{"formula": "BiSb3Se2Te4", "sg": "R3m", "xc": "PET-OMat-S+D3(BJ) (machine-learned potential)", "remark": "without LO-TO splitting", "highest optical phonon frequency at Γ [cm⁻¹]": 182}
{"formula": "MnZn3", "sg": "P4/mmm", "case": "+2.25% biaxial strain in the (100) plane", "expt.": "unstrained MnZn3 (α): ordered moment = 2.5 μB (for Mn, neutron diffraction)", "xc": "PBE", "average DOS within approximately ±0.4 eV of the Fermi level [states/eV per atom]": 0.459, "largest on-site spin moment [μB]": 2.853, "E(ε) − E(0) [meV per atom]": 6.754, "mean in-plane stress σ∥ (positive = tensile) [GPa]": 3.618}
{"formula": "TiPb2TaO6", "sg": "Fm-3m", "xc": "SevenNet-0 (machine-learned potential)", "longitudinal sound speed in the polycrystalline material [km s⁻¹]": 5.408, "transverse elastic wave velocity in the polycrystal [km s⁻¹]": 2.796, "Debye temperature from elastic wave velocities [K]": 394.5}
{"formula": "InGa3N4", "sg": "Pm", "expt.": "InGa3N4 (alloy, P63mc): band gap = 2.55 eV (film, 105 nm, 295 K, optical transmission)", "xc": "GW (G0W0@PBE)", "calculated band gap [eV]": 1.55}
{"formula": "lead telluride", "case": "2D form", "xc": "PBEsol", "valence band maximum below the vacuum level [eV]": 4.50}
{"formula": "ZrTiGe2", "sg": "Cmmm", "xc": "r²SCAN+rVV10", "average DOS within approximately ±0.2 eV of the Fermi level [states/eV per atom]": 0.405, "mean carrier speed at the Fermi energy [10⁵ m/s]": 3.744}
{"formula": "Ti3Ta3Al2C4", "sg": "P-3m1", "xc": "PET-MAD-S 1.6 (machine-learned potential)", "average volume per atom [Å^3/atom]": 12.9}
{"formula": "CaPb9Co2", "sg": "P6/mmm", "case": "lattice fixed to that of CaMg9Co2", "xc": "LDA", "average DOS within approximately ±0.4 eV of the Fermi level [states/eV per atom]": 0.651}
{"formula": "ScNbH2", "sg": "Pmmm", "case": "+2.4% [100] uniaxial strain", "xc": "PBEsol", "remark": "without LO-TO splitting", "highest optical phonon frequency at Γ [cm⁻¹]": 1442}
{"formula": "hcp Zn", "sg": "P63/mmc", "case": "-1% uniaxial strain along [0001]", "expt.": "unstrained Zn (P63/mmc): volume = 15.21 Å³/atom (diffraction)", "xc": "r2SCAN", "average volume per atom [Å^3/atom]": 14.2}
{"formula": "Ba2ZrTiO6", "sg": "Fm-3m", "xc": "LDA", "remark": "doubtful: it includes the strain energy of another functional's geometry", "E_f [eV/atom]": -3.56}
{"formula": "LiNaIn2Se4", "sg": "I-4", "xc": "PBEsol", "E_f [eV/atom]": -0.79}
{"formula": "HfPtGe", "sg": "P-62m", "case": "at 2 GPa", "xc": "AM05", "average DOS within approximately ±0.2 eV of the Fermi level [states/eV per atom]": 0.338}
{"formula": "TaNb2C3", "sg": "P-6m2", "case": "lattice fixed to that of TaNb2N3", "xc": "PBEsol", "average nearest-neighbor distance [Å]": 2.216, "mean C-site bond distance (CN = 6) [Å]": 2.216}
{"formula": "Mg4ZnO5", "sg": "R-3m", "case": "+3% biaxial strain in the (10-10) plane", "xc": "vdW-DF-cx", "calculated band gap [eV]": 2.87}
{"formula": "S2MoO9", "sg": "P-3m1", "xc": "MACE-MPA-0 (machine-learned potential)", "average volume per atom [Å^3/atom]": 11.1}
{"formula": "Nb4CN3", "sg": "P-3m1", "xc": "r2SCAN", "average volume per atom [Å^3/atom]": 11.1}
{"formula": "WSSe", "sg": "R3m", "expt.": "WSSe (alloy, P63/mmc): optical gap = 1.77 eV (1 layer, micro-photoluminescence peak)", "xc": "vdW-DF-cx", "calculated minimum direct band gap [eV]": 1.809}
{"formula": "TaFeB", "sg": "P-62m", "xc": "PBEsol", "E_f [eV/atom]": -0.69}
{"formula": "TaNbP2", "sg": "P3m1", "xc": "PET-OMAD-S (machine-learned potential)", "E_f [eV/atom]": -0.64}
{"formula": "Mn2SSe", "sg": "R-3m", "xc": "r2SCAN", "average volume per atom [Å^3/atom]": 18.5}
{"formula": "W2MoSi6", "sg": "Fmmm", "case": "+1.6% uniaxial strain along [010], other dimensions held", "xc": "PBE", "calculated band gap [eV]": 0.00}
{"formula": "L12 LaPd3", "sg": "Pm-3m", "case": "-3% biaxial strain in the (001) plane", "expt.": "unstrained LaPd3 (Pm-3m): volume = 18.85 Å³/atom (diffraction)", "xc": "PBE", "average volume per atom [Å^3/atom]": 18.4}
{"formula": "GeSe", "case": "sheet, +0.75% uniaxial strain along a shortest lattice vector", "xc": "HSE06@PBE", "calculated minimum direct band gap [eV]": 1.248}